DFT results

tetragonal Ta3Mo3N4 (P4mm, No. 99) / SevenNet-0 (machine-learned potential) / V/N: 11.8 Å^3/atom
CdZnSSe (P3m1), -3% biaxial strain in the (0001) plane / DFT (PBEsol) / V/N: 22.6 Å^3/atom
tetragonal ordered Zr1.5Ti1.5InC (P-4m2, No. 115), (001)-plane biaxial strain: +1.5% / DFT (PBE) / V/N: 17.6 Å^3/atom
cubic Mg4VN4 (P-43m, No. 215), (001)-plane biaxial strain: -1.2% / DFT (PBEsol) / V/N: 11.9 Å^3/atom
tetragonal ordered Nb4NiSn0.5Si0.5 (P422, No. 89), (110)-plane biaxial strain: +2.25% / DFT (r2SCAN) / V/N: 17.3 Å^3/atom
tetragonal AgCuSn (I4mm, No. 107), at 16 GPa / DFT (PBEsol) / V/N: 15.3 Å^3/atom
orthorhombic IrNi2Si6 (Immm, No. 71) / DFT (PBE) / V/N: 14.1 Å^3/atom
monoclinic Cu2CdSnO4 (C2/m, No. 12) / PBEsol+U / V/N: 13.8 Å^3/atom
tetrataenite (NiFe) / DFT (PBEsol) / V/N: 10.8 Å^3/atom; vs experiment: volume = 11.49 Å³/atom (diffraction)
orthorhombic LiGaAsCl (I212121, No. 24), (010)-plane biaxial strain: -1% / RPBE / V/N: 25.2 Å^3/atom
orthorhombic HfMnGa2 (Cmmm, No. 65) / DFT (PBEsol) / V/N: 15.4 Å^3/atom
WMo3N4 (P2/m) / DFT (PBE) / V/N: 10.1 Å^3/atom
trigonal ordered GaTe0.25Se0.75 (P3m1, No. 156), (0001)-plane biaxial strain: -2% / PET-MAD-S 1.6+D3(BJ) (machine-learned potential) / V/N: 25.0 Å^3/atom
rhombohedral ordered Mg0.5Zn0.5S (R3m, No. 160) / DFT (PBEsol) / V/N: 20.8 Å^3/atom
Ta2AsP (Imm2), -2% biaxial strain in the (001) plane / rSCAN / V/N: 16.2 Å^3/atom
tetragonal ordered HgS0.5Se0.5 (P-4m2, No. 115) / PET-MAD-S 1.6 (machine-learned potential) / V/N: 27.9 Å^3/atom